With r2SCAN, we obtain for Si2W (F222) (no spin) a volume per atom of 13 Å3/atom. Measurements on Si2W (I4/mmm) find a volume of 13.48 Å³/atom (diffraction).

With r2SCAN+rVV10, we obtain for AuPSr2 (Fm-3m) a volume per atom of 26 Å3/atom.

Calculations on Ga3Mo4Se10Te (P321) (no spin) with r2SCAN+rVV10 yield a volume per atom of 23 Å3/atom.

Calculations on ordered Ge0.5Si0.5O2 (C2221) with r2SCAN yield a volume per atom of 14 Å3/atom.

With r2SCAN+U, we obtain for CaNb2O6 (P-3) a volume per atom of 13 Å3/atom. As measured, CaNb2O6 (Pbcn) has a volume of 12.41 Å³/atom (diffraction).

Calculations on BiS8Sb4 (F-43m) with r2SCAN+rVV10 yield a volume per atom of 28 Å3/atom.

Calculations on Ag2Cr3Hf4O24Si3 (C2) with r2SCAN yield a volume per atom of 15 Å3/atom.

Calculations on K2PdS2 (Immm) with PBEsol yield a volume per atom of 24 Å3/atom.

With rev-vdW-DF2, we obtain for AsBiSTe2 (R3m) a volume per atom of 29 Å3/atom.

With r2SCAN, we obtain for Co2FeSi6 (I4/mmm) a volume per atom of 13 Å3/atom.

With r2SCAN, we obtain for MnNTc (P63mc) a volume per atom of 11 Å3/atom.

Calculations on ordered Ga1.5Al1.5O4 (P-1) with r2SCAN yield a volume per atom of 12 Å3/atom.

Calculations on Bi2Na3Sn (Cmcm) with r2SCAN+rVV10 yield a volume per atom of 27 Å3/atom.

Calculations on ordered Bi2Zr0.75Ti1.25O7 (P1) with r2SCANh yield a volume per atom of 14 Å3/atom.

With r2SCAN+U, we obtain for ordered Ba0.25Sr0.75MnO3 (P-3m1) a volume per atom of 12 Å3/atom.

With r2SCAN, we obtain for CaPbS2 (I41/amd) a volume per atom of 25 Å3/atom.

With r2SCAN+rVV10, we obtain for InNSZn (R3m) a volume per atom of 17 Å3/atom.

With r2SCAN, we obtain for Tl3VO4 (I-43m) a volume per atom of 19 Å3/atom.

With OFR2, we obtain for BeCo2Fe (Fm-3m) a volume per atom of 10 Å3/atom.

Calculations on InO3Pa (Pm-3m) with r2SCANh yield a volume per atom of 17 Å3/atom.

Calculations on PtSi2 (Fm-3m) with r2SCAN yield a volume per atom of 16 Å3/atom.

With HSEsol, we obtain for Cs2I3O8(IO3) (P21) a volume per atom of 18 Å3/atom. Experimentally, Cs2I3O8(IO3) (P21/c) has a volume of 19.29 Å³/atom (293 K, diffraction).

Calculations on In2Zr (I41/amd) with r2SCAN yield a volume per atom of 22 Å3/atom.

With HSE06, we obtain for Ca2O7SiTe (Imma) a volume per atom of 11 Å3/atom.

With r2SCAN, we obtain for half-Heusler PtSnTi a volume per atom of 20 Å3/atom. Experiment gives it a volume of 19.48 Å³/atom (diffraction).

With r2SCAN, we obtain for BeTe2Zn (Pca21) a volume per atom of 25 Å3/atom.

With r2SCAN+rVV10, we obtain for half-Heusler LuPtSb (F-43m) a volume per atom of 23 Å3/atom.

Calculations on As2Cu3Li3S8 (P-4) with r2SCAN yield a volume per atom of 19 Å3/atom.

Calculations on Bi7H2Ta (C2/m) with PBEsol yield a volume per atom of 28 Å3/atom.

With r2SCAN+rVV10, we obtain for HgIn3Pt2 (Pn-3m) a volume per atom of 22 Å3/atom.

With r2SCAN, we obtain for RaSn3 (P63/mmc) a volume per atom of 34 Å3/atom.

Calculations on AsGaHI (P3m1) with r2SCAN+rVV10 yield a volume per atom of 25 Å3/atom.